BaCuS3 (P21, no. 4) | r2SCAN | modulus of rigidity (G) 15 GPa | Young's modulus 40 GPa
PbZrO3 (Pbam), Cr on Zr's site | the study of a defect (r²SCAN, against HSE06's band edges) | defect formation enthalpy at mid-gap EF under the growth conditions most favourable to the defect 0.21 eV
Ba2Cu3VS6 (C2/c), neutral Cu vacancy, Cu-rich | r2SCAN | formation energy 0.82 eV
MgNi2O4 (I41/amd, no. 141) | r2SCAN | bulk modulus B0 176 GPa
LiPd3 (Pm-3m, no. 221), neutral missing palladium atom | r²SCAN with the RPA's correction | palladium vacancy energy E_vac with the random-phase approximation (RPA) correction 1.47 eV
wurtzite-stannite Cu2ZnGeS4 (Pmn21, no. 31) | r2SCAN | optical dielectric constant calculated with r2SCAN 7.74 [experiment: Cu2ZnGeS4 (phase not stated): electronic permittivity = 6.3 (Sellmeier extrapolation to infinite wavelength, spectroscopic ellipsometry)]
Cd2TiO4 (Fd-3m, no. 227), neutral missing cadmium atom | r2SCAN | ΔM_tot per vacancy 0.00 μB
MoB (I41/amd) | PBEsol | enthalpy of formation -0.57 eV/atom [experiment: formation enthalpy = -103.9 kJ/mol (powder, 298 K)]